Computed values

With HSE06, we obtain for Na₄Sr₂SiAs₄ [#9] a volume of 26.6 Å³ per atom. With r2SCAN, we obtain for AcAg₄Tl [#216] a volume of 22.4 Å³ per atom. In experiments on MgAl2C2 (P-3m1), the volume is 11.49 Å³/atom (298 K, diffraction). With r²SCAN+rVV10, we obtain for T2-MgAl₂C₂ [#164] a volume of 11.3 Å³ per atom. Experiment gives SiP2 (Pa-3) a volume of 15.28 Å³/atom (diffraction). With r2SCAN, we obtain for pyrite-type SiP2 [Pa-3] a volume of 15.6 Å³ per atom. Calculations on Mo₃Al₂Si₄ [#21] with r2SCAN yield a volume of 13.9 Å³ per atom. With r²SCAN+rVV10, we obtain for Sc₃P₂ [#62] a volume of 18.8 Å³ per atom. Calculations on InRuO₄ [#13] with r2SCAN yield a volume of 11.6 Å³ per atom. With r²SCAN+D4, we obtain for Bi₁₀Se₃ [#166] a volume of 33.2 Å³ per atom. With r2SCAN, we obtain for Ti₂GeC MAX phase [#194] a volume of 13.3 Å³ per atom. Measurements on IrGa2 (Cmcm) find a volume of 15.32 Å³/atom (diffraction). Calculations on IrGa₂ [#63] with r²SCAN+rVV10 yield a volume of 15.2 Å³ per atom. Calculations on Rb₂BaBr₄ [#122] with r²SCAN+rVV10 yield a volume of 35.1 Å³ per atom. With r2SCAN, we obtain for Cd₆SbO₈ [#225] a volume of 14.1 Å³ per atom.